We ran vdW-DF-cx on rhombohedral CdCN2 [R-3m] ((0001) biaxial strain, ε = -0.8%) and found that its cell volume per atom is 13.1 Å^3/atom. Experiment gives unstrained CdCN2 (R-3m) a volume of 13.10 Å³/atom (diffraction).

When PtPdZnGa [P4mm] (on the lattice of PtPdAgGa) is calculated with optB86b-vdW, the electronic DOS in a window of about ±0.2 eV centered on the Fermi energy is 0.340 states/eV per atom and the ⟨vF⟩ is 7.127 10⁵ m/s.

We ran TM on FeCSi [C2/m] (spins alternating (010) planes) and found that its magnetization M is 0.00 Bohr magnetons per atom.

We ran DFT-HSE06 on trigonal potassium lithium titanium chloride (K2LiTiCl6) [P-3m1] and found that its magnetization M is 0.10 Bohr magnetons per atom.

We ran DFT-PBEsol on rhombohedral magnesium aluminum oxide (Mg3Al2O6) [R3m] and found that its calculated electronic band gap is 3.57 eV.

When tetragonal barium gold silicide (BaAu3Si) [P4/nmm] is calculated with DFT-PBEsol, the compression modulus is 85 GPa.

We ran DFT-r2SCAN on tetragonal yttrium aluminum nitride (Y6AlN7) [I4/mmm] and found that its electron effective mass is 0.23 mₑ.

We ran DFT-HSE06 on orthorhombic Ta-Mo-Ir compound Ta4Mo3Ir [Pmmm] and found that its cell volume per atom is 16.4 Å^3/atom.

When rhombohedral indium telluride (In7Te10) [R32] (under 3 GPa pressure) is calculated with DFT-HSE06, the calculated direct band gap is 1.741 eV.

When Fe2Pd3Ni3 [Pmmm] (-3% biaxial strain in the (001) plane, other dimensions held) is calculated with r²SCAN+rVV10, the calculated electronic band gap is 0.00 eV.

We ran DFT-PBEsol on Si-V (unrelaxed symmetry: Cmcm) and found that its electronic DOS in a window of about ±0.4 eV centered on the Fermi energy is 0.392 states/eV per atom and its total-energy difference E − E_P6/mmm is 2.29 meV atom⁻¹.

When monoclinic cesium bismuth hydride (CsBiH) [C2/m] is calculated with PET-MAD-S 1.6 (machine-learned potential), the cell volume per atom is 37.9 Å^3/atom.